When TiAuZnAl in F4̄3m is calculated with DFT-HSE06, the heat of formation is -0.25 eV per atom.
When Li₂ZnSiSe₂S₂ in C2 is calculated with DFT-r2SCAN, the hole eff. mass (directional harmonic avg.) is 0.948 m_0, the polycrystalline shear modulus in the Voigt-Reuss-Hill approximation is 21.33 GPa, the E_VRH is 55.04 GPa, the Hill-averaged Poisson ratio is 0.290 and the polycrystalline P-wave velocity is 4.704 km s⁻¹.
We ran DFT-PBEsol on zinc(II) sulfide (ZnS) in P3m1 (+1% (101̄0) biaxial strain) (remark: without LO-TO splitting) and found that its top zone-centre optical mode is 334 1/cm. In experiments on unstrained ZnS (F-43m), the highest zone-centre phonon is 277 cm⁻¹ (Raman scattering at room temperature).
We ran PET-OMat-S (machine-learned potential) on alpha-VIr (+2.4% [010] uniaxial strain, lateral dimensions fixed) (remark: without LO-TO splitting) and found that its top zone-centre optical mode is 286 1/cm.
We ran DFT-HSE06 on molybdenum dinitride (MoN₂) in P6₃/mmc and found that its calculated band gap is 1.60 eV.
When ZrW₂SSe₅ in Cm is calculated with r2SCAN+rVV10, the heat of formation is -0.83 eV per atom.
When BaMgNa2V2O8 in P-3 is calculated with DFT-HSE06, the volume per atom is 13.4 A^3/atom.
We ran DFT-HSE06 on RhCu₄Al₅ in P4/m and found that its density of states within about 0.2 eV of the Fermi energy is 0.200 states/eV per atom.
When Hf₃S₅Se in Cm is calculated with r2SCAN+D3(BJ) (remark: without LO-TO splitting), the top zone-centre optical mode is 333 1/cm.
We ran DFT-r2SCAN on ZrAg₂Au in I4/mmm and found that its density of states within about 0.2 eV of the Fermi energy is 0.572 states/eV per atom, its mean Fermi speed is 4.357 10⁵ m/s, its polycrystalline shear modulus in the Voigt-Reuss-Hill approximation is 38.25 GPa, its E_VRH is 104.7 GPa, its single-crystal elastic constant C11 is 166.8 GPa and its single-crystal elastic constant C12 is 122.9 GPa.
We ran DFT-r2SCAN on NbPt2Ge3 in Pm and found that its density of states within about 0.2 eV of the Fermi energy is 0.389 states/eV per atom, its direction-averaged Drude plasma frequency is 3.398 eV and its (ρλ)_avg over directions is 20.53 10⁻¹⁶ Ω m².
When calcium tungsten oxide (CaWO₄) in P2/c is calculated with TASK, the calculated band gap is 4.33 eV.
We ran DFT (LDA) on SnB in R3m and found that its volume per atom is 15.8 A^3/atom.
We ran PET-OMat-S (machine-learned potential) on LiAgAl2Te2Se2 in C2 and found that its bulk modulus B is 39 GPa.
When half-Heusler TiIrSb in F4̄3m is calculated with DFT-PBEsol, the single-crystal elastic constant C44 is 72.49 GPa, the Hill-averaged Poisson ratio is 0.328, the polycrystalline P-wave velocity is 4.984 km s⁻¹, the speed of sound (shear waves, polycrystal) is 2.520 km s⁻¹ and the θ_D from elastic constants is 315.4 K.
When CSi₉ in I4̄ is calculated with GFN1-xTB (tight binding), the volume per atom is 19.3 A^3/atom.
When C49-titanium disilicide ((100) plane strained biaxially by +2%, remaining dimensions unchanged) is calculated with HISS, the density of states within about 0.2 eV of the Fermi energy is 0.186 states/eV per atom, the total energy per atom referenced to zero strain is 12.08 meV atom⁻¹ and the mean in-plane normal stress in the tension-positive convention is 6.730 GPa.
We ran optB86b-vdW on CoAuIn₃ in P3m1 (at p = 3 GPa) and found that its volume per atom is 19.2 A^3/atom.
When ordered Ge₀.₅Si₀.₅C in R3m is calculated with DFT (LDA), the heat of formation is 0.06 eV per atom.
When Mg₂PtCu in Fm3̄m is calculated with WC, the density of states within about 0.2 eV of the Fermi energy is 0.312 states/eV per atom and the mean Fermi speed is 10.23 10⁵ m/s.
We ran AM05 on Cs3TeO4H in P-43m and found that its calculated band gap is 0.62 eV.
We ran DFT-PBEsol on InNiSe₂ in P6̄m2 and found that its maximum zone-centre phonon frequency ω_max of the modelled cell is 208.4 1/cm.
When Zr₅SiN₈ in R3̄m is calculated with DFT-r2SCAN, the electron band mass is 0.38 m_0.
When Y₂ZnSi in Amm2 is calculated with DFT-HSE06, the density of states within about 0.2 eV of the Fermi energy is 0.685 states/eV per atom and the mean Fermi speed is 2.842 10⁵ m/s.